| crystal | space group | system | experiment | theory | remark | volume [Å³/atom] |
|---|---|---|---|---|---|---|
| AgHF2 | P63/mmc | +2.4% biaxial strain in the (0001) plane | - | HSE06 | - | 15.0 |
| Br4 I2 K2 Te1 | C2/m, #12 | (010)-plane biaxial strain: -1% | - | PBEsol | - | 35.7 |
| wurtzite InN | P63mc | +1.5% biaxial strain in the (0001) plane | unstrained InN (P63mc): volume = 15.39 Å³/atom (diffraction) | LDA | - | 15.5 |
| GeAsSe | Pnna | +2.25% biaxial strain in the (001) plane | unstrained GeAsSe (Pnna): volume = 24.94 Å³/atom (diffraction) | PET-MAD-S 1.6+D3(BJ) (machine-learned potential) | - | 26.2 |
| Ag1 Cd1 Pd2 | Fm-3m, #225 | - | - | OFR2 | - | 16.1 |
| Li2 Sn2 Y1 | P4/nmm, #129 | - | - | HSEsol | - | 21.0 |
| Ge2 Mo2 Nb1 Si4 | Fmm2, #42 | - | - | HSE06 | - | 14.2 |
| Sc5Cu4Al | P4/mmm | - | - | HSE06 | - | 17.8 |
| ordered Be<sub>2</sub>ZnSe<sub>2.5</sub>Te<sub>0.5</sub> | P3m1, #156 | (0001)-plane biaxial strain: -0.5% | - | PBEsol | - | 19.5 |
| Au1 In1 Ni2 Sn4 | P-3m1, #164 | (11-20)-plane biaxial strain: +1% | - | r²SCAN | - | 20.9 |
| S1 Se3 Te2 Zr3 | P3m1, #156 | (0001)-plane biaxial strain: +2.4% | - | r2SCAN+D3(BJ) | - | 27.7 |
| cubic Laves phase NbCo<sub>2</sub> | - | - | volume = 12.95 Å³/atom (diffraction) | PET-OMat-S (machine-learned potential) | - | 12.6 |
| As1 Ba2 Bi1 Zn1 | P2<sub>1</sub>/m, #11 | (010)-plane biaxial strain: -1% | - | PET-MAD-S 1.6 (machine-learned potential) | - | 35.7 |
| Ge1 Ni1 Ru3 Si2 Zr2 | Amm2, #38 | - | - | PBEsol | - | 14.9 |
| Ga5 La3 O14 Sn1 | P321, #150 | (0001)-plane biaxial strain: -1% | unstrained Ga5 La3 O14 Sn1 (P321): volume = 13.19 Å³/atom (diffraction) | HSE06 | - | 13.2 |
| Cs1 H4 Rb1 Sr1 | Cmcm, #63 | - | - | PET-OMat-S (machine-learned potential) | - | 25.6 |
| HfN | P-62m | -3% biaxial strain in the (0001) plane | unstrained HfN (Fm-3m): volume = 11.53 Å³/atom (diffraction) | SOGGA | - | 11.8 |
| Bi1 Ca4 Cl1 Se2 | I4/mmm, #139 | - | - | LDA | - | 26.1 |
| WSe3O12 | C2 | +2% uniaxial strain along [001] | - | PBEsol | - | 9.9 |
| ordered Sn<sub>2</sub>ZnS<sub>1.5</sub>Se<sub>1.5</sub> | C2/m, #12 | - | - | r²SCAN | - | 23.5 |
| CrFe3Se4 | P-43m | - | - | PBEsol | doubtful | 19.8 |
| Al4 Ga1 N2 P4 Sb1 | Cm, #8 | - | - | r²SCAN | - | 18.0 |
| Ni1 Pd1 Pt2 Sc4 | R-3m, #166 | under an applied pressure of 4 GPa | - | MACE-MPA-0 (machine-learned potential) | - | 16.9 |
| Al3 Co1 Ti4 | Cm, #8 | (001)-plane biaxial strain: -1% | - | PBEsol | - | 14.9 |